DFT results

Formula & Symmetry & Case & Theory & Calculated energy band gap [eV] & measured \\
\hline
InScSe2 & P4/mmm & - & HSE & 0.0 & - \\
MgCd2Sc6In3 & C2/m, No. 12 & - & HSE & 0.0 & - \\
ordered Hf0.8Ti0.2C & R-3m, No. 166 & - & r²SCAN & 0.0 & - \\
Mn4NiIr3 & I4/mmm & - & GGA-PBEsol & 0.0 & - \\
Zr4Pd4In2BiSb & I-4, No. 82 & - & HSE & 0.7 & - \\
LaAuO2 & P2/c & - & HSE & 2.1 & - \\
cubic pyrochlore Sc2Ge2O7 & - & - & GGA-PBEsol & 3.8 & - \\
L12 TiPt3 & - & -3% [110] uniaxial strain, lateral dimensions fixed & GGA-PBEsol & 0.0 & - \\
MnAs2O6 & P-31m, No. 162 & - & GGA-PBEsol & 0.5 & - \\
ordered SnS1.5Se0.5 & C2/m, No. 12 & ε_biax = +1% in the (001) plane & HSE06+D3(BJ) & 1.5 & - \\
C4Cl3CoO4Ge & R3, No. 146 & at 1.5 GPa & rVV10 & 2.5 & - \\
RbK2Cu3As2 & R-3m, No. 166 & - & mBJ & 1.7 & - \\
Sn2Ge2C3 & R3m & - & r²SCAN & 0.0 & - \\
Hf2ZrTiSe8 & P2, No. 3 & ε_biax = +1.6% in the (100) plane & r2SCAN+rVV10 & 0.4 & - \\
La6Al2O & Fm-3m, No. 225 & - & TM & 0.0 & - \\
Sr3Ag2Zn2As4 & P-3m1, No. 164 & - & M06-SX & 0.0 & - \\
Sr2Sc2O5 & P4/mmm, No. 123 & uniaxial strain ε = -3% along [100] & mBJ & 4.1 & - \\
Cu2GeSSe2 & Cmc21, No. 36 & shear strain of +1.12% between the [100] and [010] directions & r2SCAN0 & 2.0 & - \\
WMoSi3C5 & R3m, No. 160 & - & vdW-DF2 & 0.0 & - \\
Ti2Ni6B & Fm-3m & - & BEEF-vdW & 0.0 & - \\
PtP2O2 & R-3m, No. 166 & - & vdW-DF3-opt2 & 0.0 & - \\
epsilon-Ni3N & - & uniaxial strain ε = +1% along [1-100] & HSE & 0.0 & - \\
Nb2Ti2BiSb & I4mm, No. 107 & fixed Zr2Ti2BiSb cell & HSE & 0.0 & - \\
NaHCl2 & Pnnm, No. 58 & uniaxial strain ε = +3% along [010] & GW (G0W0@PBEsol) & 8.2 & - \\
Fe2P-type Pd2Si & - & ε_biax = -2% in the (11-20) plane & TM & 0.0 & unstrained Pd2Si (P-62m): band gap = 0 eV (a metal, no gap) \\
Ag2InSbSe4 & F222, No. 22 & - & LDA & 0.0 & - \\
Ti6Y2N & P-3m1, No. 164 & - & HSE03 & 0.0 & - \\
KCNS & Pbcm & +2% uniaxial strain along [100] & HSE06@PBE & 5.2 & - \\
SrRuO3 & I4/mcm, No. 140 & at 4.5 GPa & LDA & 0.0 & SrRuO3 (Pnma) at ambient pressure: band gap = 0 eV (a metal, no gap) \\
ordered In0.6Ga0.4P & I-4m2, No. 119 & - & r²SCAN & 1.3 & - \\
CaCo5 & P6/mmm & - & BEEF-vdW & 0.0 & - \\
SrAg4Sn & F-43m, No. 216 & - & r²SCAN & 0.1 & - \\